Calculated properties

| formula | space group | functional | result | observed |
|---|---|---|---|---|
| Mg2Cu | Fddd | DFT-HSE06 | lattice constant a 5.282 Å; lattice constant b 9.071 Å; lattice constant c 18.289 Å | a = 9.07 Å (oF48, on the paper's own axes) |
| chalcopyrite CdGeAs2 | I-42d | DFT-HSE06 | lattice constant a 5.984 Å; lattice constant c 11.311 Å | a = 5.945, c = 11.215 Å (tetragonal chalcopyrite, high-resolution XRD) |
| spinel Na2WO4 | - | DFT-PBEsol | lattice constant a 9.109 Å | a = 9.13 Å (spinel, 298 K) |
| alpha-GeSe | Pnma | BEEF-vdW | lattice constant a 11.497 Å; lattice constant b 3.881 Å; lattice constant c 4.718 Å | a = 10.84 Å (orthorhombic layered alpha phase, powder, Pnma setting, X-ray diffraction reference card, on the paper's own axes) |
| antifluorite K2O | - | rev-vdW-DF2 | lattice constant a 6.379 Å | a = 6.449 Å (antifluorite) |
| D024 TiPd3 | P63/mmc | HSE06+D3 | lattice constant a 5.407 Å; lattice constant c 8.824 Å | a = 5.49, c = 8.98 Å (DO24) |
| EuZnGeS4 | Fddd | r2SCANh | lattice constant a 12.181 Å; lattice constant b 20.591 Å; lattice constant c 20.642 Å | a = 12.234, b = 20.398, c = 20.682 Å (296 K, diffraction, on the paper's own axes) |
| OsTe2 | Pa-3 | PBE0 | lattice constant a 6.399 Å | a = 6.38 Å (C2 (pyrite type), diffraction) |
| Ba3Sr2Ti5O15 | C2/m | RPBE | lattice constant a 17.056 Å; lattice constant b 5.690 Å; lattice constant c 6.970 Å; cell angle β 105.80 degrees | - |
| LuCo3 | R-3m | HSEsol | lattice constant a 5.038 Å; lattice constant c 23.409 Å | a = 4.955, c = 24.101 Å (PuNi3 type, X-ray diffraction) |
| CeB6 | Pm-3m | vdW-DF-cx | lattice constant a 4.108 Å | a = 4.141 Å (simple cubic) |
| layered monoclinic GeS2 | - | vdW-DF2 | lattice constant a 6.995 Å; lattice constant b 16.780 Å; lattice constant c 11.699 Å; cell angle β 91.58 degrees | a = 6.695, b = 16.037, c = 11.423 Å (monoclinic layered, single crystal, 300 K, single-crystal X-ray diffraction, on the paper's own axes) |